CaBe13 (space group Fm-3c) by r2SCAN+rVV10 => volume 10 Å³/atom
Cs3Co2Fe2O8 (space group P-4) by r2SCAN+rVV10 => volume 19 Å³/atom
Na2AgAs (space group Cmcm) by HSEsol => volume 23 Å³/atom; vs lab value: Na2AgAs (C2221): volume 22.60 Å³/atom (diffraction)
AcBC2N2 (space group P-1) by PBEsol => volume 15 Å³/atom
LiSrVO4 (space group I-4) by r²SCAN => volume 14 Å³/atom
CePt3B (space group P4mm) by PBE => volume 16 Å³/atom
K2S2O5 (space group P21/m) by r2SCAN+rVV10 => volume 17 Å³/atom; vs lab value: volume 17.50 Å³/atom (diffraction)
BaSi (space group Cmcm) by r²SCAN => volume 32 Å³/atom; vs lab value: volume 30.97 Å³/atom (diffraction)
Dy2Pd2In (space group P4/mbm) by PBE => volume 22 Å³/atom
K3CuF6 (space group Fm-3m) by r²SCAN => volume 16 Å³/atom
KTl2Ag3S3 (space group P4/nmm) by r2SCAN+rVV10 => volume 23 Å³/atom
K2CuSb (space group Cmcm) by HSEsol => volume 32 Å³/atom
Li5CaYbBi3 (space group I4mm) by r2SCAN+rVV10 => volume 23 Å³/atom
ScMnNi2 (space group Fm-3m) by r²SCAN => volume 14 Å³/atom
KPbBr3 (space group Cmcm) by r2SCAN+rVV10 => volume 34 Å³/atom
TaMnSb (space group F-43m) by r²SCAN => volume 18 Å³/atom
LiMn5Au3 (space group C2) by r²SCAN => volume 16 Å³/atom
U2GeO2 (space group P-3m1) by r²SCAN => volume 18 Å³/atom
ThSe3 (space group Pnma) by r²SCAN => volume 30 Å³/atom
Pb2GaNbO6 (space group Cm) by r2SCAN+rVV10 => volume 13 Å³/atom
CeCo2P4 (space group I4/mmm) by r²SCAN => volume 16 Å³/atom
NaB12 (space group Fm-3m) by PBE => volume 8 Å³/atom
Ta2Os5IrB (space group P4/nmm) by PBE => volume 14 Å³/atom
LiFeF4 (space group P-421m) by r2SCAN+U => volume 11 Å³/atom
Tl2Ag2TeS (space group Pm) by r2SCAN+rVV10 => volume 26 Å³/atom
CuInF6 (space group R-3) by r²SCAN => volume 12 Å³/atom
half-Heusler SmNiBi by r²SCAN => volume 23 Å³/atom
GdRhIn2 (space group Cmcm) by r²SCAN => volume 22 Å³/atom
Cd2Co3O8 (space group R-3m) by r²SCAN => volume 11 Å³/atom
BaHgF4 (space group I4/mcm) by r2SCAN+rVV10 => volume 17 Å³/atom
NaLiThN2 (space group P3m1) by r²SCAN => volume 15 Å³/atom
Cs2AgBiI6 (space group Fm-3m) by r²SCAN => volume 45 Å³/atom